Calculated properties

r2SCAN meta-GGA predicts that Ag2InTaO5 (space group P4mm) (under 15 GPa) has a cell volume per atom of 12.8 A^3/atom.
DFT (PBE) predicts that Sn3Sb2 (space group Pn-3m) (-1% (001) biaxial strain) (remark: doubtful: the k-mesh, or the interpolation on it, may be too coarse) has a density of states within about 0.2 eV of the Fermi energy of 0.330 states/eV per atom.
GW (G0W0 from PBE) gives ScSbSe2Te (space group R3m) a computed lowest direct band-gap energy E_dir of 1.453 eV.
MACE-MPA-0 (machine-learned potential) predicts that NiCr2Se4 (space group Fd-3m) (ε_[001] = +1.5%, uniaxial) has a cell volume per atom of 19.5 A^3/atom.
rev-vdW-DF2 gives CrVAs2Cl2 (space group P-6m2) (+1% uniaxial deformation along [11-20], cell otherwise fixed) a DOS spin polarization near EF of 27.63 % and an applied uniaxial stress (σ > 0 for tension) of 1.294 GPa.
PBEsol+SOC predicts that a 2D sheet of ordered Hf0.5Ti0.5SSe (uniaxial Δa/a0 = +2.4% at fixed transverse dimensions, with a the shortest lattice vector) has an E_vac − E_VBM of 5.48 eV.
PET-OMat-S (machine-learned potential) predicts that CsCl-type CaTl (shear strain of +3.38% between the [001] and [110] directions) has a strain energy of 2.955 meV/atom and a shear component of the stress tensor of 0.933 GPa.
DFT (PBE) gives NbWO4 (space group P2_1/c) (under 4 GPa) a distance from Nb to its farthest first-shell neighbor of 2.104 angstrom and a ΔV/V0 of -1.467 %.
DFT (PBE) gives Te2Ta2O9 (space group Fdd2) (lattice fixed to that of Te2V2O9) an average electron effective mass of 0.74 m_e.
r2SCAN meta-GGA gives La4AgCoO8 (space group Cmmm) a largest single-site spin moment (m_max) of 1.980 Bohr magnetons.
PBE+D3 predicts that cuprite Cu2O (+3% uniaxial deformation along [111], cell otherwise fixed) (remark: without LO-TO splitting) has a highest phonon wavenumber at q = 0 (without LO–TO splitting) of 599 cm⁻¹. Experimentally, unstrained Cu2O (cuprite, Pn-3m) has a highest zone-centre phonon of 605 cm⁻¹ (single crystal, infrared reflectance with Kramers-Kronig transformation).
DFT (PBE) gives ordered Zr0.75Hf0.25O2 (space group Amm2) (ε_[100] = -2%, uniaxial) a directionally averaged hole effective mass (harmonic mean) of 1.287 m_e, a strain energy of 3.170 meV/atom and an applied uniaxial stress (σ > 0 for tension) of -4.309 GPa.
DFT-LDA gives Pb2TiSnO6 (space group P4/mmm) a directionally averaged hole effective mass (harmonic mean) of 0.474 m_e, a Voigt–Reuss–Hill shear modulus of 96.09 GPa, a Young's modulus (Voigt–Reuss–Hill average) of 246.8 GPa, a single-crystal elastic constant C11 of 321.1 GPa and a single-crystal elastic constant C12 of 134.4 GPa.
GW (G0W0 from LDA) gives PbCl2 (space group Fm-3m) a computed band gap of 4.87 eV. Measurements on PbCl2 (Pnma) find a band gap of 4.86 eV (probably a direct gap, at an unstated temperature, from optical spectra, on microcrystals embedded in NaCl).
DFT (PBEsol) predicts that TaNb2C3 (space group P-6m2) (+2.4% (0001) biaxial strain) has an a-axis length of 3.774 angstrom, a c lattice constant of 13.09 angstrom, a volumetric mass density of 8.289 g cm⁻³, a nearest-neighbor distance averaged over all atoms of 2.178 angstrom, a shortest Nb–X distance (X in the first shell) of 2.179 angstrom and a distance from Nb to its farthest first-shell neighbor of 2.188 angstrom.
HSE06@PBE predicts that CaH12O6Br2 (space group P321) (ε_[0001] = -0.5%, uniaxial) has a computed lowest direct band-gap energy E_dir of 5.453 eV.
DFT (PBEsol) gives ordered In0.5Ga0.5Te (space group I222) a heat of formation of -0.22 eV atom⁻¹.
DFT (PBE) predicts that Li3CuO3 (space group P42/mnm) (-1.5% biaxial strain in the (001) plane) has an a-axis length of 8.639 angstrom, a c lattice constant of 3.662 angstrom, a volumetric mass density of 3.217 g cm⁻³, a nearest-neighbor distance averaged over all atoms of 1.876 angstrom, a shortest Cu–X distance (X in the first shell) of 1.838 angstrom and a distance from Cu to its farthest first-shell neighbor of 1.885 angstrom. In experiments on unstrained Li3CuO3 (Li3AuO3 type, P42/mnm), a = 8.71, c = 3.58 Å (powder, X-ray diffraction) and the density is 3.17 g/cm³ (powder).
rev-vdW-DF2 predicts that SnSiTe (space group P4/nmm) has a cell volume per atom of 26.4 A^3/atom.
PBE+D3(BJ) predicts that Bi8Te9 (space group R-3m) (ε_[11-20] = +1.5%, uniaxial) has a cell volume per atom of 33.9 A^3/atom. In the lab, unstrained Bi8Te9 (R-3m) shows a volume of 34.02 Å³/atom (diffraction).
HSE06 hybrid DFT predicts that Ca2ScNbO6 (space group P4/mmm) has a computed band gap of 2.58 eV.
SCAN gives GeTaCSn (space group P3m1) (under 6 GPa) a density of states within about 0.2 eV of the Fermi energy of 0.599 states/eV per atom.
LDA+SOC gives VRuSb (space group F-43m) (lattice fixed to that of NbRuSb) a polycrystalline longitudinal elastic wave velocity vl of 4.772 km/s, a polycrystalline transverse sound velocity of 2.248 km/s and a Debye temperature ΘD from the average sound velocity of 283.4 K.
r2SCAN meta-GGA predicts that zircon-type LuVO4 (+4.5% uniaxial deformation along [001], cell otherwise fixed) has a directionally averaged hole effective mass (harmonic mean) of 4.428 m_e, a strain energy of 23.04 meV/atom and an applied uniaxial stress (σ > 0 for tension) of 11.98 GPa.
DFT-LDA predicts that MgHgSe2 (space group P4/mmm) (at 1.5 GPa) has a cell volume per atom of 20.8 A^3/atom.
DFT (PBE) predicts that monoclinic Li2ZrO3 (space group C2/c) (+3% biaxial strain in the (001) plane, other dimensions held) has a strain energy of 12.25 meV/atom and an avg. in-plane stress (+ = tension) of 6.324 GPa.
DFT (PBE) gives CsCdIBr2 (space group P4/mmm) (remark: without LO-TO splitting) a highest phonon wavenumber at q = 0 (without LO–TO splitting) of 119 cm⁻¹.
DFT (PBE) predicts that Rb2Au2Hf2PN3 (space group Fmm2) has a computed lowest direct band-gap energy E_dir of 0.731 eV.
DFT (PBEsol) predicts that ordered ZnS0.4Se0.4Te0.2 (space group I-4m2) (ε_[001] = +1%, uniaxial) (remark: without LO-TO splitting) has a highest phonon wavenumber at q = 0 (without LO–TO splitting) of 302 cm⁻¹.
SevenNet-0 (machine-learned potential) gives Li6ZnCl8 (space group Fm-3m) a bulk modulus of 33 GPa.
DFT (PBEsol) predicts that 24R-SiC (+3% (0001) biaxial strain) has an average electron effective mass of 0.40 m_e. In experiments on unstrained SiC (phase not stated), the electron mass is 0.6 m_e.
DFT-LDA predicts that Ga5AlN6 (space group Cm) (remark: doubtful: it includes the strain energy of another functional's geometry) has a heat of formation of -0.94 eV atom⁻¹.